First-principles data

alpha-germanium(II) selenide (Pnma), free-standing 2D crystal, 2 ML | HSE06@PBE | valence band maximum below the vacuum level: 4.80 eV [experiment: GeSe (orthorhombic layered, Pnma): ionisation energy 5.48 eV (XPS)]
wurtzite AlP (P63mc), (11-20) surface, 5.8 Å film | DFT-LDA | valence band maximum below the vacuum level: 5.74 eV
GeSi₅ (112̄0) (P3m1), 7.7-Å-thick slab passivated with hydrogen | HSE06@PBE | valence band maximum below the vacuum level: 5.08 eV
Al₃NPAs (112̄0) (P3m1), 7.3 Å thin film | WC | valence band maximum below the vacuum level: 5.30 eV
InGaAlP₃ (0 1 0) (Imm2), 4.0 Å thin film | GGA-PBEsol | valence band maximum below the vacuum level: 5.53 eV
plumbous bromide, free-standing 2D crystal | WC | valence band maximum below the vacuum level: 6.96 eV
indium pyrosilicate (1 1 0) (C2/m), 15.7 Å thin film | GGA-PBEsol | valence band maximum below the vacuum level: 7.16 eV
W₁₂PS₁₁Se₁₂, free-standing 2D crystal | r²SCAN (remark: doubtful) | valence band maximum below the vacuum level: 5.24 eV
Hg₂STe (112̄0) (P3m1), 4.4 Å thin film | GGA-PBE | valence band maximum below the vacuum level: 5.21 eV
Bi₃SbTe₆ (Pm), free-standing 2D crystal, 2 ML | PBEsol+D3(BJ) | valence band maximum below the vacuum level: 4.93 eV
YScN₂, (110)-cut slab, slab thickness ca. 10 Å, Miller indices {100} in the underlying cubic lattice, Al substitution at the outermost Y positions | GGA-PBEsol | valence band maximum below the vacuum level: 4.69 eV
alpha-magnesium dihydride (1 0 0), 13.5 Å thin film | HSE06@PBE | valence band maximum below the vacuum level: 6.86 eV